Simulation summary

crystal; space group; system; theory; result; expt.
Ga2InSb3; I-4m2, No. 119; -1.2% biaxial strain in the (100) plane; DFT-PBEsol; volume per atom 30 Å³/atom; -
GaCsO2; Fd-3m, No. 227; -; DFT (LDA); volume per atom 19 Å³/atom; -
NbTa2N3; R32, No. 155; -; DFT (LDA); "Voigt–Reuss–Hill shear modulus 255.9 GPa; VRH-averaged elastic modulus E 624.5 GPa; C11 674.0 GPa; C12 230.5 GPa; C13 167.7 GPa; C33 875.9 GPa"; -
B2 TiCu; Pm-3m; -; DFT (r2SCAN); volume per atom 14 Å³/atom; TiCu (P4/mmm): volume 14.08 Å³/atom (diffraction)